Calculated properties

PET-OMAD-S+D3(BJ) (machine-learned potential) gives tetragonal La3Ti2N3O4 (I-4m2, #119) (-1.5% uniaxial strain along [001]) a volume of 12.8 Å³ per atom. GGA-PBE predicts that SmNiP (P63/mmc) has a volume of 17.8 Å³ per atom. GGA-PBEsol predicts that hexagonal Ca3Ag3P2Bi (P-6, #174) has a volume of 21.2 Å³ per atom. TPSS predicts that ScPb2TaO6 (Amm2) has a volume of 13.9 Å³ per atom. WC gives tetragonal ScYN2 (P4/mmm, #123) a volume of 12.9 Å³ per atom. GGA-PBE predicts that TaNbP2 (Imm2) (-1% uniaxial strain along [010]) has a volume of 15.9 Å³ per atom. rigid-ion Morse (force field) predicts that tetragonal SrSnO3 has a volume of 13.4 Å³ per atom. When SrSnO3 (Pnma) is measured, the volume is 13.07 Å³/atom (diffraction). GGA-PBE gives cubic CdCuAl4O8 (F-43m, #216) (+2% biaxial strain in the (001) plane) a volume of 10.4 Å³ per atom. GGA-PBEsol predicts that monoclinic InGaSb2 (Cm, #8) has a volume of 31.6 Å³ per atom. GGA-PBE predicts that Al2PAs (R3m) (+1% biaxial strain in the (0001) plane) has a volume of 22.5 Å³ per atom. Tersoff (force field) predicts that rhombohedral Ge5Si9 (R3m, #160) (-0.5% biaxial strain in the (10-10) plane) has a volume of 20.8 Å³ per atom. GGA-PBEsol predicts that cubic CoTiF6 (Fm-3m, #225) (remark: not the ground state) has a volume of 14.3 Å³ per atom. GGA-PBE predicts that rhombohedral Ga4SbAs3 (R3m, #160) has a volume of 25.3 Å³ per atom. GGA-PBEsol predicts that trigonal MgCdZnO3 (P3m1, #156) (+2% biaxial strain in the (11-20) plane) has a volume of 10.9 Å³ per atom. AM05 predicts that orthorhombic HfSi (Cmmm, #65) has a volume of 16.9 Å³ per atom. Measurements on HfSi (Pnma) find a volume of 16.97 Å³/atom (diffraction). PET-OMAD-S+D3(BJ) (machine-learned potential) gives monoclinic Ga3AlO6 (Cm, #8) (at 7.5 GPa) a volume of 9.7 Å³ per atom. GGA-PBEsol gives Ag (Fm-3m) a volume of 16.6 Å³ per atom. Measurements on it find a volume of 17.06 Å³/atom (diffraction). rSCAN gives Pt7Si4 (P-6m2) a volume of 15.6 Å³ per atom. PET-OMat-S (machine-learned potential) predicts that Li2TaNbS6 (R3) (-1% biaxial strain in the (0001) plane) has a volume of 19.5 Å³ per atom. MACE-MPA-0 (machine-learned potential) predicts that cubic LiRhIn2 (Fm-3m, #225) has a volume of 17.4 Å³ per atom. GGA-PBEsol predicts that HfZr2NbO8 (R-3m) (at 7.5 GPa) has a volume of 10.3 Å³ per atom. GGA-PBE gives MnSe (R-3m) a volume of 19.7 Å³ per atom. Experiment gives MnSe (P63mc) a volume of 24.70 Å³/atom (diffraction). BLYP gives fluorite-type Al2Cu a volume of 17.0 Å³ per atom. When Al2Cu (I4/mcm) is measured, the volume is 14.96 Å³/atom (diffraction). MACE-MPA-0+D3(BJ) (machine-learned potential) gives monoclinic In2GaAlO6 (Cm, #8) (-3% uniaxial strain along [010]) a volume of 11.6 Å³ per atom.